First-principles data

Formula	Space group	Functional	Result	observed
orthorhombic Pb₂Ta₂O₇	Cmc2₁	DFT-HSE06	calculated direct band gap 4.39 eV; calculated Eg^SOC 4.02 eV; density 9.42 g/cm³; formation energy with respect to competing phases 39 meV/atom	-
tetragonal Ag₂HgSnS₄	I4̄2m	HSE06+D3	calculated direct band gap 1.05 eV; calculated Eg^SOC 1.02 eV; density 5.79 g/cm³; formation energy with respect to competing phases -6 meV/atom	Ag2HgSnS4 (orthorhombic): band gap 1.38 eV (298 K), density 5.774 g/cm³ (calculated from lattice parameters, X-ray); Ag2HgSnS4 (wurtzite-stannite, Pmn21): band gap 1.32 eV
AlSiCN	Pmc21	DFT-HSE06	calculated direct band gap 3.14 eV	-
rhombohedral CdGa₄Sb₄Se	R3m	HSE06+D3	calculated direct band gap 0.95 eV; calculated Eg^SOC 0.72 eV; density 5.74 g/cm³; formation energy with respect to competing phases 8 meV/atom	-
cubic NbCoSn	F4̄3m	DFT-HSE06	calculated direct band gap 1.69 eV; calculated Eg^SOC 1.42 eV	-
tetragonal Zn₂OSe	I4̄2d	r²SCANh	calculated direct band gap 1.81 eV; calculated Eg^SOC 1.78 eV; density 5.73 g/cm³; formation energy with respect to competing phases 108 meV/atom	-
cubic BaNb₂O₆	Fm3̄m	DFT-HSE06	calculated direct band gap 2.75 eV; calculated Eg^SOC 2.71 eV; density 5.54 g/cm³; formation energy with respect to competing phases 94 meV/atom	BaNb2O6 (C2221): band gap 3.77 eV (powder, diffuse reflectance); BaNb2O6 (orthorhombic): density 5.44 g/cm³ (298 K)
tetragonal Bi₂CdO₄	I4₁/amd	DFT-HSE06	calculated direct band gap 4.11 eV; calculated Eg^SOC 4.00 eV	-